1. Li4VS4 (space group Pnma): r²SCAN+rVV10 (remark: the magnetic order is undecided) total magnetic moment per atom 0.11 Bohr magnetons per atom
2. Sc2CuAl3 (space group R-3m): GGA-PBEsol total magnetic moment per atom 0.00 Bohr magnetons per atom
3. calcite-type vanadium borate: r²SCAN+U total magnetic moment per atom 0.40 Bohr magnetons per atom [observed: saturation moment per atom = 0.362 μB (single crystal, static magnetisation)]
4. SrPb3S4 (space group R-3m): HSE total magnetic moment per atom 0.00 Bohr magnetons per atom
5. Sc4Hf3O12 (space group P-1): r²SCAN total magnetic moment per atom 0.00 Bohr magnetons per atom
6. GaVO4 (space group I-4): r²SCAN total magnetic moment per atom 0.00 Bohr magnetons per atom
7. ScAlO3 perovskite (space group Pnma): PBE0 total magnetic moment per atom 0.00 Bohr magnetons per atom
8. InGeTe3 (space group P-31m): r²SCAN+rVV10 total magnetic moment per atom 0.00 Bohr magnetons per atom